Simulation summary

MgCo$_5$ in P$\bar{6}$2m by PBEsol → magnetization M 1.21 μ_B/atom
LaY$_2$Cu$_3$O$_6$ in C2/m by SOGGA (remark: doubtful) → effective mass of electrons 0.73 m₀
Y$_2$Mn$_4$SnSi$_3$ in Amm2 by r2SCAN → length of lattice vector a 5.625 Å, cell length b 5.590 Å, cell parameter along the c axis 10.85 Å, density ρ 5.848 g/cm^3, average distance from each atom to its closest neighbor 2.536 Å
Al$_4$BNPAs$_3$ in Cm by r2SCAN+SOC → mean atomic volume 18.0 A^3/atom
3R-TaS2 in R3m by optB88-vdW → mean atomic volume 19.8 A^3/atom [expt.: TaS2 (Fmm2): volume = 35.06 Å³/atom (diffraction)]
FeRh2Pb in I4/mmm by HSE06 → magnetization M 1.07 μ_B/atom
CaO$_4$ in P2/m by r2SCAN+D3(BJ) → θ$_D$ from elastic constants 410.0 K
ZrRu2Sn in Fm-3m by r2SCAN → average DOS within approximately ±0.2 eV of the Fermi level 0.086 states/eV per atom
Cr$_4$Ni in Fmmm by HSE06 → mean atomic volume 11.0 A^3/atom
Pd2AgZn in Fm-3m by PBEsol → mean atomic volume 14.7 A^3/atom
TaNbCo4Al6 in I4/mmm by r2SCAN → average DOS within approximately ±0.4 eV of the Fermi level 0.485 states/eV per atom, maximum zone-centre vibrational frequency of the computational cell 407.7 cm^-1, formation energy referenced to the P4/mmm phases of NbCo$_2$Al$_3$ and TaCo$_2$Al$_3$ 1.567 meV atom⁻¹
La$_2$BiO$_2$ in I4/mmm, +1.6% biaxial strain in the (001) plane, other dimensions held by v2-sregTM → theoretical E$_{gap}$ 0.00 eV
Ga$_3$AlN$_3$Sb in Cm by PBEsol → average DOS within approximately ±0.2 eV of the Fermi level 0.052 states/eV per atom
Ga$_4$PAs$_2$Sb in I$\bar{4}$, -3% uniaxial strain along [110] by SevenNet-0 (machine-learned potential) → lowest zone-center optical phonon frequency (negative if imaginary) 72.28 cm^-1
GaMoO$_4$F in P4/nmm, at 4 GPa by PBEsol (remark: without LO-TO splitting) → highest phonon wavenumber at q = 0 (without LO–TO splitting) 999 cm^-1
BeCd$_4$STe$_4$ in Imm2 by HSE06 → mean nearest-neighbor distance d$_{NN}$(Cd) 2.680 Å
Zr$_6$ScGa$_2$P$_3$ in C2/m by BEEF-vdW → mean atomic volume 20.5 A^3/atom
V$_4$GePN$_2$ in P$\bar{6}$m2 by PBEsol → elastic tensor component C$_{33}$ 356.8 GPa, elastic tensor component C$_{44}$ 136.9 GPa, Poisson's ratio (Voigt–Reuss–Hill average) 0.292, speed of sound (longitudinal, polycrystalline) 7.612 km/s, polycrystalline transverse sound velocity 4.125 km/s, θ$_D$ from elastic constants 615.6 K
Cu2O in Pn-3m, +2.25% uniaxial strain along [111] by LDA+U → E$_{strained}$ − E$_{unstrained}$ 0.192 meV atom⁻¹, stress along the uniaxial loading direction (positive for tension) 0.252 GPa
Ti2CuIn in P4/mmm by PBEsol → mean atomic volume 16.0 A^3/atom
AlGa$_3$Se$_4$Te$_2$ in Cm by GW (G₀W₀@HSE06) → theoretical E$_{gap}$ 2.22 eV
Hg$_3$Se$_2$Te in C2 by PBEsol (remark: without LO-TO splitting) → highest phonon wavenumber at q = 0 (without LO–TO splitting) 212 cm^-1
SnSi$_2$Ge$_2$O$_9$ in C2 by vdW-DF3-opt2 (remark: doubtful) → effective mass of electrons 2.02 m₀
Ca$_2$AgY in P4mm, on the lattice of Ca2MgY by PBEsol → average DOS within approximately ±0.2 eV of the Fermi level 1.132 states/eV per atom, Fermi velocity averaged over the Fermi surface 2.417 10⁵ m/s, polarization-averaged intraband plasma energy 2.776 eV, ab-plane unscreened plasma frequency 2.570 eV, unscreened plasma frequency along c 3.150 eV, direction-averaged resistivity scaling figure of merit (ρ$_{0λ}$) 21.00 10⁻¹⁶ Ω m²